Calculated properties

formula	symmetry	case	measured	theory	remark	result
Lu3InC	Pm-3m	-	-	DFT (LDA)	-	density of states within about 0.2 eV of the Fermi energy 0.151 states/eV per atom
TaW2Nb	F-43m	-	-	DFT (PBEsol)	-	formation energy per atom -0.07 eV/atom
Ga3BP4	#215	-	-	DFT (PBEsol)	doubtful	static ε_r 12.7
rocksalt MgS	-	-	-	vdW-DF-cx	-	theoretical lowest direct bandgap 3.758 eV
Al3P2Sb	#119	(001) plane strained biaxially by +0.8%	-	DFT (PBEsol)	-	theoretical energy gap 0.92 eV
Mo2AsN	#187	-	-	DFT (PBEsol)	-	theoretical energy gap 0.00 eV
AlSb	-	-	smallest direct gap = 2.22 eV	DFT (PBEsol)	-	theoretical lowest direct bandgap 1.456 eV
LaSe	#225	in the LaS lattice	unstrained LaSe (Fm-3m): electron–phonon coupling constant = 0.42 (by McMillan's formula, quoted in Table S2 with specific-heat data)	DFT (r2SCAN)	-	electron-phonon coupling constant λ 0.400; 300 K electron mean free path 7.654 nm
B1 NaF	-	(001) plane strained biaxially by -0.5%	-	DFT (PBEsol)	-	E_strained − E_unstrained 0.264 meV per atom; direction-averaged in-plane stress σ_ip (positive for tension) -0.600 GPa
Ti2CN	#123	superlattice with a 1 + 1 repeat	-	DFT (PBEsol)	-	average volume per atom 9.6 Å³/atom
TiSiC	I-4m2	-	-	DFT (PBEsol)	-	density of states within about 0.2 eV of the Fermi energy 0.562 states/eV per atom; isotropically averaged Drude plasma energy 2.895 eV; in-plane Drude plasma frequency 2.779 eV; bare c-axis plasma frequency ω_p,c 3.115 eV; orientation-averaged ρλ product 15.16 10⁻¹⁶ Ω m²; ρλ perpendicular to the c-axis 15.85 10⁻¹⁶ Ω m²
rock-salt TaC	Fm-3m	at 16 GPa	TaC (Fm-3m) at ambient pressure: plasma energy = 7.9 eV (fit to optical phase data)	DFT (r2SCAN)	-	density of states within about 0.2 eV of the Fermi energy 0.289 states/eV per atom; Fermi-surface average of v_F 10.33 10⁵ m/s; isotropically averaged Drude plasma energy 8.691 eV; orientation-averaged ρλ product 6.805 10⁻¹⁶ Ω m²
ZnIn2	#225	-	-	DFT (PBEsol)	-	Θ_D (elastic) 161.6 K
GaAl2PSb2	#8	in the GaAl2AsSb2 lattice	-	DFT (PBEsol)	-	theoretical lowest direct bandgap 0.743 eV
TiAgAl2	#187	-	-	PET-OMat-S (machine-learned potential)	-	frequency of the lowest Γ-point optical mode (negative values denote imaginary frequencies) 91.20 cm⁻¹
Ti3AlGe	#221	-	-	DFT (r2SCAN)	-	frequency of the lowest Γ-point optical mode (negative values denote imaginary frequencies) -119.7 cm⁻¹
Pd2CuSb	#156	-	-	DFT (LDA)	-	density of states within about 0.2 eV of the Fermi energy 0.444 states/eV per atom; Fermi-surface average of v_F 5.417 10⁵ m/s
CsAu	Pm-3m	+1% biaxial strain in the (001) plane, other dimensions held	unstrained CsAu (CsCl type, Pm-3m): optical gap = 2.6 eV (298 K)	hybrid DFT (HSE06)	-	theoretical energy gap 1.04 eV
HgZn2SSe2	#119	-	-	PET-OMat-S (machine-learned potential)	-	elastic constant C44 34.19 GPa; Voigt-Reuss-Hill Poisson ratio ν_VRH 0.308; polycrystalline P-wave velocity 3.823 km/s; polycrystalline transverse sound velocity 2.015 km/s; Θ_D (elastic) 230.7 K
MgHgS2	#115	-	-	DFT (PBEsol)	-	average electron effective mass 0.15 m_e
AgNi2Sn	Fm-3m	-	-	DFT (LDA)	-	average volume per atom 13.6 Å³/atom
Mo2NbCN2	#156	-	-	DFT (PBEsol)	-	ρλ perpendicular to the c-axis 12.18 10⁻¹⁶ Ω m²; out-of-plane (c-axis) ρλ product 16.82 10⁻¹⁶ Ω m²; Voigt-Reuss-Hill Poisson ratio ν_VRH 0.249; polycrystalline P-wave velocity 8.586 km/s; polycrystalline transverse sound velocity 4.963 km/s; Θ_D (elastic) 754.6 K
GeSi3	P-4m2	+3% shear strain between [110] and [001]	-	hybrid DFT (HSE06)	-	theoretical lowest direct bandgap 1.275 eV
HfSiC2	P3m1	+1.6% biaxial strain in the (0001) plane, other dimensions held	-	optB88-vdW	-	average electron effective mass 0.37 m_e
zinc-blende InP	F-43m	-2% biaxial strain in the (110) plane	unstrained InP (F-43m): band gap = 1.34 eV (298 K)	PBE0@PBE	-	theoretical energy gap 2.01 eV
rocksalt BaS	-	-	band gap = 3.81 eV (NaCl type, single crystal, 2 K, indirect, X conduction band to Γ valence band)	HSE06@PBE	-	theoretical energy gap 3.04 eV
NaCl	-	(001) plane strained biaxially by +0.75%	-	SevenNet-0+D3(BJ) (machine-learned potential)	-	frequency of the lowest Γ-point optical mode (negative values denote imaginary frequencies) 161.4 cm⁻¹
IrRhAl2	#123	superlattice with a 2 + 2 repeat	-	DFT (PBEsol)	-	theoretical energy gap 0.00 eV
cubic perovskite CsHgF3	-	-	-	optB88-vdW	doubtful	directional harmonic mean hole mass ⟨1/m_h*⟩⁻¹ 0.858 m_e
Nb	-	(001) plane strained biaxially by -0.75%	-	optB86b-vdW	-	ρλ perpendicular to the c-axis 3.807 10⁻¹⁶ Ω m²; out-of-plane (c-axis) ρλ product 3.841 10⁻¹⁶ Ω m²
zincblende BP	#216	external pressure of 12 GPa	BP (F-43m) at ambient pressure: volume = 11.77 Å³/atom (diffraction)	DFT (PBE)	-	average volume per atom 11.0 Å³/atom
MgZnF4	#109	-	-	DFT (PBEsol)	-	average electron effective mass 0.49 m_e